Calculated properties

Within DFT-r2SCAN, Ce2Pt4Si2P (Cm, No. 8) is found to have an average volume per atom of 18.8 Å3/atom.
Y4Mg3Ru (P4/mmm, No. 123) was studied in DFT-r2SCAN, where its average volume per atom equals 25.7 Å3/atom.
Within r2SCAN+rVV10, K2LiLuBi2 (Ibam) is found to have an average volume per atom of 34.9 Å3/atom.
Within DFT-r2SCAN, BaPtO2 (Cmcm, No. 63) is found to have an average volume per atom of 18.3 Å3/atom.
Within DFT-r2SCAN, Ac3MoO6Cl3 (P63/m, No. 176) is found to have an average volume per atom of 17.4 Å3/atom.
Within r2SCAN+rVV10, C5H5N9 (P-1, No. 2) is found to have an average volume per atom of 9.8 Å3/atom. In the lab, it shows a volume of 10.63 Å³/atom (293 K, diffraction).
Nb2Co4P3 (P-62m, No. 189) was studied in DFT-r2SCAN, where its average volume per atom equals 12.1 Å3/atom.
CeOSe (P4/nmm, No. 129) was studied in DFT-r2SCAN, where its average volume per atom equals 18.1 Å3/atom.
Within DFT-r2SCAN, Nb2MnSi2 (C2/m, No. 12) is found to have an average volume per atom of 14.7 Å3/atom.
Within r2SCAN+rVV10, CsCuPaSe3 (Cmcm) is found to have an average volume per atom of 29.4 Å3/atom.
Within DFT-r2SCAN, Ba2Cu3AmO6 (P4/mmm) is found to have an average volume per atom of 14.9 Å3/atom.
Within r2SCAN+U, Rb3CaV2F9 (P-3m1, No. 164) is found to have an average volume per atom of 15.6 Å3/atom.
HgTlAt (P4/nmm) was studied in r2SCAN+rVV10, where its average volume per atom equals 35.8 Å3/atom.
Within DFT-r2SCAN, Y2Ni2Zn (Immm) is found to have an average volume per atom of 18.3 Å3/atom.
VWRu (P4/nmm, No. 129) was studied in DFT-r2SCAN, where its average volume per atom equals 14.3 Å3/atom.
Ba2IrAuC (P4/mmm) was studied in DFT-r2SCAN, where its average volume per atom equals 26.3 Å3/atom.
Within r2SCAN+rVV10, NaAs4O6Br (Pnma, No. 62) is found to have an average volume per atom of 16.3 Å3/atom. Measurements on it find a volume of 16.65 Å³/atom (diffraction).
K3LiPa2S6 (C2/m, No. 12) was studied in r2SCAN+rVV10, where its average volume per atom equals 26.1 Å3/atom.
SrGaMoO5 (C2/c, No. 15) was studied in r2SCAN+U, where its average volume per atom equals 13.5 Å3/atom.
Within r2SCAN+rVV10, RbLi2ScBr6 (R-3, No. 148) is found to have an average volume per atom of 31.5 Å3/atom.
Pd8Bi2Se (C2/m, No. 12) was studied in DFT-r2SCAN, where its average volume per atom equals 17.3 Å3/atom.
Within DFT-r2SCAN, Sr3Pt2Zn3 (Cmcm) is found to have an average volume per atom of 24.6 Å3/atom.
Within DFT-r2SCAN, TaFeRhAl (F-43m) is found to have an average volume per atom of 14.1 Å3/atom.
RbYb(SO4)2 (P2/c, No. 13) was studied in DFT-r2SCAN, where its average volume per atom equals 14.2 Å3/atom.
Within r2SCAN+U, MgCoBO4 (Pnma, No. 62) is found to have an average volume per atom of 8.6 Å3/atom.
C6H11ClNO2Rh (P-1, No. 2) was studied in r2SCAN+rVV10, where its average volume per atom equals 10.4 Å3/atom. Experimentally, it has a volume of 11.19 Å³/atom (180 K, diffraction).
Within DFT-r2SCAN, NiPd5Zn6 (Cmmm) is found to have an average volume per atom of 13.6 Å3/atom.
Within r2SCAN+rVV10, SrCaNiSi (R3m) is found to have an average volume per atom of 27.9 Å3/atom.
Ag2Zn3Al3 (C2/m, No. 12) was studied in DFT-r2SCAN, where its average volume per atom equals 16.0 Å3/atom.
Within DFT-r2SCAN, Cu2Au3Zn2 (C2/m) is found to have an average volume per atom of 15.3 Å3/atom.
Within DFT-r2SCAN, Ir5Zn2SiB2 (P4/mbm, No. 127) is found to have an average volume per atom of 12.4 Å3/atom.
C12H15ClFN (P21) was studied in r2SCAN+rVV10, where its average volume per atom equals 9.7 Å3/atom.